compound  space group  case  theory  remark  result  experiment
GaAuZr  P6_3/mmc  -  DFT (r2SCAN)  -  density of states within about 0.2 eV of the Fermi level 0.731 states/eV per atom; energy relative to the F-43m structure 19.91 meV/atom  -
GaAgS2  R3m  -  PET-MAD-S 1.6 (machine-learned potential)  -  volume 19.0 Å³/atom  GaAgS2 (I-42d): volume = 21.30 Å³/atom (diffraction)
Na2GeN2  I4/mmm  (100) plane strained biaxially by -1.5%  DFT (r2SCAN)  -  volume 15.9 Å³/atom  -
H2SeCl  P1  at 8 GPa  TASK  -  calculated band gap 2.81 eV  -
TaZr3C  Pm-3m  -  SevenNet-l3i5 (machine-learned potential)  -  longitudinal speed of sound in a polycrystal 5.064 km/s; transverse speed of sound in a polycrystal 2.454 km/s; elastic Debye temperature 304.9 K  -
InRu2Ta  Fm-3m  -  HSE12s  doubtful  calculated band gap 0.45 eV  -
Au2KPSe4  I222  at 1.5 GPa  hybrid DFT (HSE06)  -  calculated smallest direct gap 1.578 eV  -
CaRaSe2  R-3m  -  DFT-PBEsol  -  lowest optical phonon at the zone centre (negative if imaginary) 80.61 cm⁻¹; mean electronic relative permittivity 5.763; long-wavelength refractive index (mean over directions) 2.401; birefringence (extraordinary less ordinary index) 0.044  -
Zn2Cd2MgO5  R3m  (10-10) plane strained biaxially by +2%  DFT (r2SCAN)  -  calculated smallest direct gap 0.624 eV  -
Mg5ZnSe2Te4  P3m1  -  PBEsol+U  -  calculated smallest direct gap 1.559 eV  -
ScCo4Zn  F-43m  +3% uniaxial strain along [111]  hybrid DFT (HSE06)  -  calculated band gap 0.00 eV  -
LaAl2Ca  Fm-3m  -  hybrid DFT (HSE06)  -  lowest optical phonon at the zone centre (negative if imaginary) 159.2 cm⁻¹  -
Zn3HgSe4  Amm2  -  DFT-PBEsol  -  volume 23.9 Å³/atom  -
GaAlIn2SbAs3  Cm  -  DFT (r2SCAN)  -  mean distance from Al to its 4 nearest neighbours 2.543 Å; mean distance from Ga to its 4 nearest neighbours 2.507 Å  -
WSc5YO12  P1  (001) plane strained biaxially by +1%  DFT-PBEsol  -  volume 11.7 Å³/atom  -
Ag2Ga2SeSTe2  C2  +1% biaxial strain in the (001) plane  hybrid DFT (HSE06)  -  lowest optical phonon at the zone centre (negative if imaginary) 29.75 cm⁻¹  -
Au8La2SrBa  Immm  -  DFT-PBEsol  -  lowest optical phonon at the zone centre (negative if imaginary) 30.11 cm⁻¹  -
CdGe3I8  R-3m  -  rVV10  -  volume 36.7 Å³/atom  -
ZnHf5  P-62m  -  DFT-PBEsol  -  resistivity times mean free path, ρλ (in the basal plane) 48.71 10⁻¹⁶ Ω m²; resistivity times mean free path, ρλ (along c) 30.54 10⁻¹⁶ Ω m²; Poisson's ratio (Hill average) 0.284; longitudinal speed of sound in a polycrystal 3.758 km/s; transverse speed of sound in a polycrystal 2.065 km/s; elastic Debye temperature 251.3 K  -
Sn2SiGeSe8  P-1  -  PET-OMat-S+D3(BJ) (machine-learned potential)  -  formation energy -0.29 eV/atom  -
AlScY4N6  C2/m  -  PET-OMat-S+D3(BJ) (machine-learned potential)  -  elastic Debye temperature 633.0 K  -
FeSr3O  Pm-3m  -  DFT (r2SCAN)  -  calculated band gap 0.00 eV  -
In2Nb  P4/mmm  -  DFT-PBEsol  -  volume 21.1 Å³/atom  -
SnGa2CdAs4  I-42m  -  hybrid DFT (HSE06)  -  calculated band gap 0.58 eV  -